Calculated properties

ZrP2 (Pnma); GGA-PBE; lattice constant a: 6.504 angstrom; lattice parameter b: 3.520 angstrom; cell length c: 8.803 angstrom; ρ_calc: 5.047 g cm⁻³; average nearest-neighbor distance: 2.602 angstrom; shortest center-to-vertex distance in the Zr coordination polyhedron: 2.714 angstrom; vs measured: a = 6.493, b = 3.512, c = 8.743 Å (distorted PbCl2 type, orthorhombic, Pnma setting, powder XRD, on the paper's own axes), density = 5.098 g/cm³ (X-ray)
TaYO4 (#14); GGA-PBE; lattice constant a: 7.610 angstrom; lattice parameter b: 5.348 angstrom; cell length c: 7.601 angstrom; ρ_calc: 7.249 g cm⁻³; average nearest-neighbor distance: 2.011 angstrom; angle between the a and c axes of the conventional cell: 98.59 deg; vs measured: TaYO4 (phase not stated): density = 7.5 g/cm³ (Nb-activated phosphor)
Hf2ZrS2Se4 (Cm), at 8 GPa; r²SCAN+D3(BJ); lattice constant a: 12.85 angstrom; lattice parameter b: 3.603 angstrom; cell length c: 8.378 angstrom; ρ_calc: 7.278 g cm⁻³; average nearest-neighbor distance: 2.550 angstrom; shortest center-to-vertex distance in the Zr coordination polyhedron: 2.514 angstrom
Ti3WCN3 (#156), +1% uniaxial strain along [11-20]; GGA-PBE; lattice constant a: 2.934 angstrom; cell length c: 10.95 angstrom; ρ_calc: 7.717 g cm⁻³; average nearest-neighbor distance: 2.135 angstrom; shortest center-to-vertex distance in the C coordination polyhedron: 2.107 angstrom; longest C bond length in the first coordination shell: 2.192 angstrom
ZnCoCs6Cl10 (#121), at 3 GPa; GGA-PBEsol; lattice constant a: 8.640 angstrom; cell length c: 13.80 angstrom; ρ_calc: 4.113 g cm⁻³; average nearest-neighbor distance: 2.696 angstrom; shortest center-to-vertex distance in the Cs coordination polyhedron: 3.229 angstrom; longest Cs bond length in the first coordination shell: 3.535 angstrom
Hf2GeSiO8 (#82), +1.6% biaxial strain in the (001) plane; GGA-PBEsol; lattice constant a: 4.856 angstrom; cell length c: 10.27 angstrom; ρ_calc: 8.032 g cm⁻³; average nearest-neighbor distance: 1.801 angstrom; shortest center-to-vertex distance in the Ge coordination polyhedron: 1.784 angstrom; longest Ge bond length in the first coordination shell: 1.784 angstrom
NbTaP2 (#7), +0.75% biaxial strain in the (001) plane; GGA-PBEsol; lattice constant a: 4.725 angstrom; lattice parameter b: 4.726 angstrom; cell length c: 6.087 angstrom; ρ_calc: 8.902 g cm⁻³; average nearest-neighbor distance: 2.518 angstrom; shortest center-to-vertex distance in the Nb coordination polyhedron: 2.517 angstrom
GeSi2O6 (#5); GGA-PBEsol; lattice constant a: 8.658 angstrom; lattice parameter b: 4.922 angstrom; cell length c: 5.522 angstrom; ρ_calc: 3.173 g cm⁻³; average nearest-neighbor distance: 1.650 angstrom; angle between the a and c axes of the conventional cell: 90.65 deg